Simulation summary

1. orthorhombic ZnSnO₂ (Imma, No. 74): rev-vdW-DF2 theoretical band gap 1.45 eV
2. monoclinic arsenic(III) selenide (C2/m, No. 12): DFT (LDA) lowest optical phonon at the zone centre (negative if imaginary) 56.86 cm⁻¹
3. InHF2 (P4/mmm): DFT-PBE mean electronic relative permittivity 2.862
4. AgCd2AlTe4 (Pm): DFT-r2SCAN energy relative to the Pmm2 order -15.51 meV/atom
5. zinc-blende cadmium(II) sulfide: DFT-PBEsol Poisson's ratio (Hill average) 0.370, longitudinal speed of sound in a polycrystal 4.185 km/s, transverse speed of sound in a polycrystal 1.903 km/s, elastic Debye temperature 219.0 K [expt.: CdS (P63mc): Poisson's ratio = 0.38, longitudinal speed of sound = 4.5 km/s (single crystal, 300 K, piezoelectrically active mode); CdS (hexagonal, class 6mm, P63mc): transverse speed of sound = 1800 m/s (piezoelectrically stiffened shear mode v4D); CdS (wurtzite, P63mc): Debye temperature = 219 K (0 K)]
6. cubic RbTe₂O₆ (Fd-3m, No. 227): DFT-r2SCAN formation energy -1.26 eV per atom
7. MgCdSe2 (R3m), on the lattice of MgCdS2: SevenNet-0+D3(BJ) (machine-learned potential) elastic constant C44 6.76 GPa, Poisson's ratio (Hill average) 0.463, longitudinal speed of sound in a polycrystal 4.442 km/s, transverse speed of sound in a polycrystal 1.170 km/s, elastic Debye temperature 138.5 K
8. cubic ordered Ga₀.₇₅Al₀.₂₅N (P-43m, No. 215), under uniaxial strain of +1% in the [111] direction: DFT-PBE lattice constant a 4.522 Å, density 5.248 g/cm³, mean distance to the nearest neighbour 1.934 Å, shortest distance from N to its first shell of neighbours 1.910 Å, longest distance from N to its first shell of neighbours 1.981 Å, mean transverse strain -0.158 %
9. orthorhombic Na₂K₂GeSe₄ (Fddd, No. 70): DFT-r2SCAN lowest optical phonon at the zone centre (negative if imaginary) 11.40 cm⁻¹, mean electronic relative permittivity 3.999, long-wavelength refractive index (mean over directions) 2.000
10. monoclinic Mn₃SSe₂ (C2/m, No. 12), +4.5% biaxial strain parallel to (010), zero out-of-plane strain: DFT-PBEsol net magnetic moment 0.00 μB per atom
11. zinc-blende ZnS, +1.6% strain along the [001] axis, no transverse cell relaxation: Stillinger-Weber (force field) (remark: without LO-TO splitting) highest zone-center phonon frequency 467 cm⁻¹ [expt.: unstrained ZnS (F-43m): highest zone-centre phonon = 277 cm⁻¹ (Raman scattering at room temperature)]
12. tetragonal ordered Cs₀.₅Rb₀.₅Cl (P4/mmm, No. 123): DFT-r2SCAN mean electron effective mass 0.37 electron masses
13. orthorhombic GeTi₂O₆ (C222, No. 21): DFT-PBEsol (remark: doubtful) mean electron effective mass 1.57 electron masses
14. cubic NbHf₃N₄ (Pm-3m, No. 221): PET-OMat-S (machine-learned potential) volume 11.5 Å³ per atom
15. rhombohedral ordered AlP₀.₅As₀.₅ (R3m, No. 160): DFT-PBEsol theoretical smallest direct gap 2.129 eV
16. trigonal In₂SSe₂ (P-3m1, No. 164), +2% biaxial strain parallel to (0001), zero out-of-plane strain: r2SCAN+D3(BJ) theoretical smallest direct gap 1.033 eV